First-principles data

MgCuO2 in P3m1 | DFT-r2SCAN | total magnetic moment per atom 0.25 μ_B/atom
Y2MnVO6 in P21/c | DFT-r2SCAN | total magnetic moment per atom 0.60 μ_B/atom
tetragonal barium iron niobium oxide (Ba2FeNbO6) in No. 123, ε_biax = +0.8% in the (001) plane | DFT-PBEsol | total magnetic moment per atom 0.40 μ_B/atom
hexagonal TaMn2 intermetallic in No. 194 | DFT-PBEsol (remark: doubtful) | total magnetic moment per atom 0.07 μ_B/atom
tetragonal MnCoNiAl intermetallic in No. 99, +2.25% shear deformation between [110] and [001] | DFT-PBEsol | total magnetic moment per atom 1.13 μ_B/atom; vs measured: unstrained MnCoNiAl (alloy, Pm-3m): saturation moment per atom = 1.225 μB (magnetometry)
tetragonal Fe2Co3Cu3 intermetallic in No. 99, ε_biax = +3.6% in the (001) plane | DFT-r2SCAN | total magnetic moment per atom 1.40 μ_B/atom
ZnCrTe2 in Pmmm | DFT-PBEsol (remark: not the ground state) | total magnetic moment per atom 0.00 μ_B/atom
orthorhombic FePtPdNi intermetallic in No. 25, ε_biax = +2.4% in the (001) plane | DFT-PBE | total magnetic moment per atom 1.13 μ_B/atom
hexagonal ordered MnS0.5Te0.5 in No. 187, +3.6% shear deformation between [11-20] and [0001] | DFT (LDA) | total magnetic moment per atom 0.00 μ_B/atom
PdFe2 in Immm | WC | total magnetic moment per atom 1.96 μ_B/atom
WMoCo2Al4 in Pmm2, -1% biaxial strain in the (001) plane | vdW-DF-cx (remark: not the ground state) | total magnetic moment per atom 0.06 μ_B/atom
cubic MnFeNi6 intermetallic in No. 225, ε_biax = -2.25% in the (001) plane | DFT-r2SCAN | total magnetic moment per atom 1.33 μ_B/atom
monoclinic strontium hafnium ruthenium oxide (Sr2HfRuO6) in No. 12, ε_biax = -0.5% in the (100) plane | DFT-PBE | total magnetic moment per atom 0.20 μ_B/atom
orthorhombic copper iron tin sulfide (Cu2FeSnS4) in No. 42, uniaxially strained by +1.5% along [100] | PBE0 | total magnetic moment per atom 0.00 μ_B/atom
trigonal cesium ruthenium platinum fluoride (Cs4RuPtF12) in No. 164 | PW91 | total magnetic moment per atom 0.11 μ_B/atom
monoclinic tungsten titanium vanadium oxide (WTiV2O8) in No. 6 | RPBE | total magnetic moment per atom 0.28 μ_B/atom
IrRu3 in Cmmm, at 4 GPa | DFT-PBEsol | total magnetic moment per atom 0.47 μ_B/atom
trigonal cadmium manganese sulfide (CdMnS2) in No. 156 | DFT-r2SCAN (remark: not the ground state) | total magnetic moment per atom 1.25 μ_B/atom
CrOBr, 2D sheet, +3% in-plane biaxial strain | HSEsol | total magnetic moment per atom 1.00 μ_B/atom
orthorhombic lead ruthenium oxide (PbRuO3) in No. 74 | DFT-r2SCAN | total magnetic moment per atom 0.39 μ_B/atom
Ag2CrNiO4 in C2/c | PBE+U | total magnetic moment per atom 0.50 μ_B/atom
monoclinic zirconium tin molybdenum telluride (Zr2SnMoTe8) in No. 10 | SCAN (remark: not the ground state) | total magnetic moment per atom 0.11 μ_B/atom
Fe3MnPtNi in P4mm, -1.5% biaxial strain in the (001) plane | DFT-r2SCAN | total magnetic moment per atom 2.06 μ_B/atom
tetragonal titanium chromium antimonide (Ti10CrSb5) in No. 97 | DFT-PBE | total magnetic moment per atom 0.00 μ_B/atom